- In2GeSiO7 (Cm), -0.8% biaxial strain in the (100) plane: PBEsol average volume per atom 12 Å³/atom
- zinc blende MgTe: PBE0 computed minimum direct energy gap 4.053 eV; vs expt.: band gap 3.4 eV (zincblende, direct, low temperature)
- cubic BaLaNaO6Te (F-43m, no. 216): PBE+D3(BJ) (remark: doubtful) hole conductivity effective mass (directional harmonic mean) 1.474 m₀
- Sn2GeSi (P-4m2): LDA average volume per atom 27 Å³/atom
- tetragonal InLaN2 (P4/mmm, no. 123): PET-OMat-S (machine-learned potential) bulk modulus B_0 117 GPa
- KYHf2O6 (Amm2), on the lattice of KLaHf2O6: mBJ hole conductivity effective mass (directional harmonic mean) 1.984 m₀
- GeTe, two-dimensional crystal, biaxial in-plane strain ε = -1.5%: PBEsol hole conductivity effective mass (directional harmonic mean) 0.043 m₀, E(ε) − E(0) 4.423 meV/atom, avg. in-plane σ_2D (tension > 0) -1.118 N/m
- face-centered tetragonal In, pressurized to 3 GPa: RPBE average volume per atom 26 Å³/atom; vs expt.: In (I4/mmm) at ambient pressure: volume 26.02 Å³/atom (diffraction)
- Pb2NbZrO6 (P4/mmm): PBE formation energy per atom -2.2 eV per atom
- orthorhombic Ba3O9SnTi2 (Cmmm, no. 65), -1% (001) biaxial strain: PBE hole conductivity effective mass (directional harmonic mean) 1.193 m₀, E(ε) − E(0) 2.757 meV/atom, mean in-plane stress (negative in compression) -3.129 GPa
- cubic MnNi6Pt (Fm-3m, no. 225): PBEsol min. optical phonon freq. at Γ (imag. as negative) 102.8 cm⁻¹
- hexagonal-diamond Ge, uniaxial strain ∥ [11-20]: -2.25%: PBEsol (remark: without LO-TO splitting) highest Γ-point phonon frequency 294 cm⁻¹; vs expt.: unstrained Ge (4-layer polytype, P63/mmc): highest zone-centre phonon 299 cm⁻¹ (powder, Raman)